Simulation summary

CuAgCdSnS4 (I-4) by LDA → volume 22 Å³/atom
magnesium hafnium titanium nitride (Mg$_2$HfTiN$_4$) (P2/m, monoclinic) by PBEsol → volume 10 Å³/atom
Sr$_2$Pd$_3$ intermetallic (Immm, orthorhombic) by BEEF-vdW → volume 25 Å³/atom
Sr3VPO8 (R3m), at 10 GPa by HSE06 → volume 12 Å³/atom
ZrTiCSe (R3m, rhombohedral) by PET-OMat-S (machine-learned potential) → volume 15 Å³/atom
Cd$_2$Zn$_3$STe$_4$ (R3m, rhombohedral) by HSE06 → volume 30 Å³/atom
CoPt$_8$ intermetallic (I4/mmm, tetragonal), at p = 15 GPa by HSE06 → volume 14 Å³/atom
ScNiAl$_2$ intermetallic (Cmcm, orthorhombic) by PET-OMat-S (machine-learned potential) → volume 16 Å³/atom
Hg$_2$AsI$_2$ (P$\bar{1}$, triclinic), at p = 4 GPa by PET-MAD-S 1.6+D3(BJ) (machine-learned potential) → volume 29 Å³/atom
La$_2$Al$_2$SeS$_3$ (Cm, monoclinic) by r2SCAN → volume 23 Å³/atom
antiperovskite Sc$_3$InN (Pm$\bar{3}$m, cubic) by AM05+U → volume 17 Å³/atom [expt.: volume = 17.60 Å³/atom (diffraction)]
Ag$_7$Sn intermetallic (Fm$\bar{3}$m, cubic) by HSE12 → volume 18 Å³/atom
YZrIr2Al (I-4m2) by HSE06 → volume 20 Å³/atom
yttrium sulfide (Y$_4$S) (R$\bar{3}$m, rhombohedral) by r2SCAN → volume 30 Å³/atom
rubidium cesium zinc phosphide (RbCsZn$_2$P$_2$) (P$\bar{3}$m1, trigonal) by r2SCAN → volume 27 Å³/atom
lanthanum iridium arsenide (LaIrAs) (I4$_1$md, tetragonal), -2% equibiaxial strain in (100) by PBEsol → volume 21 Å³/atom